Simulation summary

crystal & symmetry & lab value & theory & computed band gap [eV] \\
\hline
orthorhombic silver cadmium gallium selenide AgCd$_2$GaSe$_4$ & Fmm2 & AgCd2GaSe4 (Pmn21): band gap 1.7 eV (293 K, optical absorption edge) & HSE06 hybrid DFT & 1.44 \\